Computed values

Crystal & Space group & Case & Method & Remark & Result & experiment \\
\hline
tetragonal Ba$_2$FeVO$_6$ & P4/mmm & - & LDA & - & mean atomic volume 11.7 Å³/atom & - \\
InP & R-3m & at 12 GPa & LDA & - & mean atomic volume 21.7 Å³/atom & InP (F-43m) at ambient pressure: volume = 25.03 Å³/atom (diffraction) \\
cubic Ni$_2$AuSn & Pm-3m & - & PBE & - & density of states N(E) averaged over approximately E$_F$ ± 0.4 eV 0.556 states/eV per atom; total energy with respect to the Fm-3m-ordered phase 54.61 meV per atom & - \\
rhombohedral ZnGeN$_2$ & R3m & uniaxial strain ε = -2% along [0001] & PBEsol & doubtful & smallest first-neighbour distance of nitrogen 1.774 Å & - \\
Rh2Bi & Fm-3m & - & r2SCAN & - & density of states N(E) averaged over approximately E$_F$ ± 0.2 eV 0.466 states/eV per atom; average Fermi velocity 6.433 10⁵ m/s; Hill shear modulus 37.17 GPa; Young's modulus E in the Hill approximation 102.9 GPa; elastic constant C$_{11}$ 196.8 GPa; elastic constant C$_{12}$ 123.8 GPa & - \\
trigonal Cd$_3$ZnTe$_4$ & P3m1 & - & PET-OMAD-S (machine-learned potential) & - & formation energy from the elements -0.37 eV per atom & - \\
orthorhombic Li$_2$MnCl$_4$ & Fmmm & -1.5% equibiaxial strain in (001) & MACE-MPA-0 (machine-learned potential) & - & mean atomic volume 19.8 Å³/atom & - \\
L12 Pt$_3$Ga & - & - & CHGNet 0.3.0 (machine-learned potential) & - & longitudinal acoustic velocity (polycrystalline average) 3.601 km/s; aggregate shear-wave velocity V$_S$ 0.900 km/s; Debye temperature from elastic constants 123.1 K & - \\
monoclinic NbS$_2$Cl$_2$ & C2/m & uniaxial strain ε = -2.4% along [001] & PBE & doubtful & electron band mass 1.00 m₀ & - \\
rhombohedral GeSc$_2$SeTe$_3$ & R3m & - & rev-vdW-DF2 & - & ρ$_{calc}$ 5.284 g/cm3; nearest-neighbor distance averaged over all atoms 2.789 Å; cell length a 4.020 Å; c-axis lattice parameter 42.05 Å; mean distance d$_{avg}$ of the 6 nearest atoms from the Sc site 2.876 Å & - \\
Ba2Fe4S3Se3 & Amm2 & - & PBEsol & doubtful & density of states N(E) averaged over approximately E$_F$ ± 0.4 eV 0.681 states/eV per atom & - \\
orthorhombic Ge$_3$SSe$_2$ & Immm & - & r2SCAN & - & compression modulus 64 GPa & - \\
orthorhombic Ba$_3$Ti$_2$SnO$_9$ & Cmm2 & - & r2SCAN & - & computed VBM–CBM gap 2.85 eV & - \\
ZrGeO4 & I-4m2 & - & MS2 & - & harmonic average of the effective mass of holes over crystal directions 4.740 m₀ & - \\
monoclinic Ga$_4$InP$_3$As$_2$ & Cm & - & GFN1-xTB (tight binding) & - & compression modulus 67 GPa & - \\
monoclinic BaSb$_2$ & P2$_1$/m & - & LDA & - & density of states N(E) averaged over approximately E$_F$ ± 0.2 eV 0.226 states/eV per atom & - \\
B1 FeO & - & uniaxial strain ε = +4.5% along [111] & LDA & - & computed VBM–CBM gap 0.00 eV & - \\
trigonal AgAlTe$_2$ & P-3m1 & +1.5% equibiaxial strain in (0001) & PBE & - & cell length a 4.131 Å; c-axis lattice parameter 6.975 Å; ρ$_{calc}$ 6.283 g/cm3; nearest-neighbor distance averaged over all atoms 2.912 Å; smallest first-neighbour distance of aluminum 2.867 Å; longest Al–neighbour distance in the first coordination sphere 2.867 Å & - \\
Sn$_2$CrWTe$_6$ & - & nanosheet & PBE & - & net spin moment 0.27 μB per atom & - \\
trigonal SnMoS$_3$Te & P3m1 & - & LDA & - & mean atomic volume 20.8 Å³/atom & - \\
hexagonal LaNi$_4$Cu & P-6m2 & uniaxial strain ε = +1.5% along [0001] & PBE & doubtful & net spin moment 0.00 μB per atom & - \\
rhombohedral Co$_2$PtCu$_4$ & R3m & - & PBEsol & - & density of states N(E) averaged over approximately E$_F$ ± 0.2 eV 0.775 states/eV per atom; spin polarization P close to the Fermi level -56.74 %; largest on-site spin moment 1.743 Bohr magnetons & - \\
fcc Ag & - & - & PBEsol & - & compression modulus 120 GPa & bulk modulus = 100 GPa (fcc) \\
hexagonal Pd$_2$Si & P6$_3$/mmc & - & PET-OMat-S (machine-learned potential) & - & elastic constant C$_{11}$ 212.3 GPa; elastic constant C$_{12}$ 242.9 GPa; elastic constant C$_{13}$ 130.3 GPa; elastic constant C$_{33}$ 178.6 GPa; elastic constant C$_{44}$ 55.98 GPa & - \\
cubic perovskite SrNbO$_3$ & - & +1.2% equibiaxial strain in (001) & PBE & doubtful & strain energy per atom 3.774 meV per atom & - \\
monoclinic Hf$_5$NbC$_6$ & C2/m & +2% equibiaxial strain in (001) & r2SCAN & - & longest C–neighbour distance in the first coordination sphere 2.357 Å; perpendicular strain ε$_⊥$ along the (001) normal -0.966 % & - \\
fluorite PbF$_2$ & - & at 2.5 GPa & PBE+D3(BJ) & without LO-TO splitting & maximum zone-center phonon frequency (no LO-TO splitting) 261 cm-1 & PbF2 (Fm-3m) at ambient pressure: highest zone-centre phonon = 257 cm⁻¹ (300 K, Raman scattering) \\
BaCaTi2O6 & Amm2 & - & PBE & doubtful & harmonic average of the effective mass of holes over crystal directions 1.301 m₀ & - \\
tetragonal Pb$_3$HfTi$_2$O$_9$ & P4mm & - & SevenNet-0 (machine-learned potential) & doubtful: it relaxed to a cell whose proportions differ from the given one's by over 8% & Hill shear modulus 32.58 GPa; Young's modulus E in the Hill approximation 83.24 GPa; elastic constant C$_{11}$ 197.9 GPa; elastic constant C$_{12}$ 83.16 GPa; elastic constant C$_{13}$ 61.71 GPa; elastic constant C$_{33}$ 39.36 GPa & - \\
trigonal CdZnS$_2$ & P3m1 & +2.4% equibiaxial strain in (0001) & AM05 & - & mean atomic volume 22.8 Å³/atom & - \\
monoclinic Ge$_4$OS$_3$ & Pm & - & GW (G₀W₀@PBE) & - & computed E$_g$ (direct) 1.772 eV & - \\
trigonal Sn$_3$PtSe$_8$ & P-3m1 & -0.8% equibiaxial strain in (0001) & rev-vdW-DF2 & - & strain energy per atom 1.184 meV per atom; average in-plane stress (tensile positive) -0.967 GPa & - \\